Simulation summary

In2Ni2Sr in #139 by r2SCAN -> volume 21 Å³ per atom
P2SiTi in #6 by r2SCAN -> volume 15 Å³ per atom
IO2PbSb in #63 by vdW-DF3-opt1 -> volume 22 Å³ per atom
AlCu2Ir in #216 by LAK -> volume 13 Å³ per atom
CsInSe2 in #15 by r2SCAN -> volume 38 Å³ per atom
gahnite (zinc aluminate) by mBEEF -> volume 9 Å³ per atom [measured: volume = 9.44 Å³/atom (diffraction)]
LaO4Y in #8 by r2SCAN+D3(BJ) -> volume 14 Å³ per atom
Ba2H2Se in #139 by r2SCAN+D3(BJ) -> volume 24 Å³ per atom
Mn5Fe3N2 in I4/mmm by PBEsol (remark: doubtful) -> volume 10 Å³ per atom
langasite-type Ca3Ga3NbO14Si2 by SevenNet-l3i5 (machine-learned potential) -> volume 13 Å³ per atom
GeLi2PbTe4 in #121 by rev-vdW-DF2 -> volume 31 Å³ per atom
AsRbSn in #156 by vdW-DF -> volume 37 Å³ per atom
Br2CoF2K2 in #12, -1% biaxial strain parallel to (001) by CHGNet 0.3.0 (machine-learned potential) -> volume 23 Å³ per atom
B4Ta3 in #71 by r2SCAN -> volume 10 Å³ per atom [measured: volume = 10.30 Å³/atom (diffraction)]
BiInO3 (bismuth indate) in #8 by r2SCANh+SOC -> volume 16 Å³ per atom [measured: BiInO3 (Pna21): volume = 13.99 Å³/atom (diffraction)]
BaSbO2Cl in Cmcm by r2SCAN -> volume 21 Å³ per atom [measured: volume = 20.63 Å³/atom (diffraction)]